{"compound": "Al5Ga3Te4Se4", "system": "neutral Ga-on-Se antisite (site 1 of 3) in a sheet, 32-atom cell", "method": "PBE", "remark": "doubtful", "net spin moment of the cell [μB]": 0.333, "largest spin moment on one atom [μB]": 0.102}
{"compound": "CdI2-type GeI2", "space_group": "P-3m1", "system": "sheet, 2 layers", "method": "HSE06@PBE", "calculated band gap [eV]": 2.7, "experiment": "bulk GeI2 (P-3m1): band gap = 2.59 eV (optical measurement)"}
{"compound": "carbon", "space_group": "#69", "method": "r2SCAN+rVV10", "calculated gap between filled and empty levels [eV]": 0.000}
{"compound": "TaNbC", "space_group": "#156", "system": "(112̄0) face, d_slab = 7.8 Å", "method": "r2SCAN", "density of states within about 0.2 eV of the Fermi level [states/eV per atom]": 0.555}